Q: What does harmonic phonons in HSE06 (as a correction to r2SCAN's) give for orthorhombic perovskite NdGaO₃?
A: The 1D u_rms (O, 298 K, HSE06) is 0.075 Å and the HSE06 oxygen phonon band center is 421 cm⁻¹.

Task: estimate the r2SCAN result for tetragonal YZrSn (space group I4/mmm).
Answer: modulus of elasticity in shear 41 GPa and E 105 GPa

Q: What does r2SCAN give for monoclinic Te₂O₅ (space group P2₁)?
A: The crystallographic density D_x is 5.62 g/cm^3, the formation energy ΔE_cp relative to the most competing phases is -9 meV atom⁻¹ and the E_coh is 3.68 eV atom⁻¹.
When it is measured, the density is 5.69 g/cm³.

Q: What does r2SCAN, from the optical spectrum give for orthorhombic Cs₅Bi₂ (space group Ibam)?
A: The Drude plasma energy ħω_p is 0.62 eV.

Task: estimate the r2SCAN+U result for monoclinic Ba₃Y₂Cu₂PtO₁₀ (space group C2/m) (temperature: 300, grain: 50) (remark: without scattering by spins).
Answer: largest eigenvalue of κ_lat (r2SCAN+U, phonon BTE, T = 300 K) 4.09 W/m-K, directionally averaged isotopically pure lattice thermal conductivity κ_lat at room temperature from the Boltzmann transport equation with r²SCAN+U 3.60 W/m-K, BTE-calculated LTC along the a axis at room temperature using r2SCAN+U 3.36 W/m-K, r2SCAN+U phonon thermal conductivity in the b direction at room temperature from the Boltzmann transport equation 3.88 W/m-K and c-axis lattice thermal conductivity at room temperature from the Boltzmann transport equation with r2SCAN+U 3.84 W/m-K

Task: estimate the r2SCAN result for 4H-CdTe (space group P6₃mc).
Answer: formation energy from the elements -0.6 eV atom⁻¹
In experiments on CdTe (cubic, F-43m), the formation enthalpy is -100.8 kJ/mol (298 K).

Q: What does r2SCAN give for V2WCr3 (space group Cmmm)?
A: The average volume per atom is 13 Å^3/atom.

Q: What does r2SCANh give for spinel MgRh₂O₄ (space group Fd-3m)?
A: The average volume per atom is 11 Å^3/atom.
Experimentally, it has a volume of 11.08 Å³/atom (diffraction).

Q: What does r2SCAN+rVV10 give for rhombohedral Ca₃PbS₄ (space group R-3m)?
A: The average volume per atom is 24 Å^3/atom.

Task: estimate the HSE06 result for cubic Sr₂Ge (space group Fm-3m).
Answer: formation energy from the elements -0.6 eV atom⁻¹

Q: What does r2SCAN give for Cu2TcBr6 (space group P21/c)?
A: The modulus of elasticity in shear is 15 GPa and the E is 39 GPa.

Q: What does r2SCAN+rVV10 give for triclinic VS₄I (space group P-1)?
A: The modulus of elasticity in shear is 8 GPa and the E is 21 GPa.

Q: What does r2SCAN give for tetragonal MnRhGe₄ (space group I4/mcm)?
A: The average volume per atom is 16 Å^3/atom.

Task: estimate the G0W0 with spin-orbit coupling result for monoclinic SrNb₂O₆ (space group P2₁/c).
Answer: theoretical band gap E_g 5.0 eV
In experiments on it, the band gap is 4.18 eV (powder, UV-vis diffuse reflectance absorption edge).

Task: estimate the r2SCAN result for tetragonal Ca₂YIr₄Ge₄ (space group I-42m).
Answer: magnetic moment 0.0 μ_B/atom

Task: estimate the DD-r2SCANH with spin-orbit coupling result for Zn3BeS4 (space group R3m).
Answer: DD-r²SCANH E_g(min. direct) − E_g(fundamental) 0.00 eV

Q: What does HSE06 give for orthorhombic SrTb₂Se₄ (space group Pnma) (remark: 4f levels left out)?
A: The theoretical band gap E_g is 2.2 eV.

Q: What does r2SCAN give for the LiNbO3-type MgTiO₃(11-20) surface?
A: The specific surface energy is 1.6 J/m².

Task: estimate the r2SCAN result for orthorhombic Bi₂₄V₂O₄₁ (space group P222).
Answer: static k value 49

Task: estimate the DD-RSH-CAM result for Sc2SO6 (space group P212121).
Answer: theoretical E_g^dir − E_g (DD-RSH-CAM) 0.02 eV

Q: What does r2SCAN+rVV10 give for tetragonal Nd₂Ni₂In (space group P4/mbm)?
A: The average volume per atom is 21 Å^3/atom.

Task: estimate the r2SCAN result for monoclinic Sc₃SiSe₂ (space group C2/c).
Answer: phonon-limited resistivity at room temperature along the most conductive direction (r2SCAN, with any spin-orbit correction) 18.49 micro-ohm cm

Q: What does Boltzmann equation in the hybrid HSE06 give for tetragonal Cu₂MgSiTe₄ (space group I-42m)?
A: The relative coherence contribution to the lattice thermal conductivity at room temperature (BTE, HSE06) is 1.40 %, the lattice thermal conductivity anisotropy ratio κ_max/κ_min at room temperature (BTE, HSE06) is 1.20, the lattice thermal conductivity along the least conductive direction at room temperature (BTE, HSE06) is 4.82 W/m-K, the mean relative phonon linewidth at room temperature (HSE06) is 1.3 % and the average κ_L at room temperature (HSE06, BTE) is 5.46 W/m-K.

Task: estimate the r2SCAN+U result for orthorhombic BaY₂CoO₅ (space group Immm).
Answer: maximum on-site magnetic moment 2.45 μ_B, magnetization 0.00 T and energy change from FM to the most stable non-FM ordering -58 meV per magnetic atom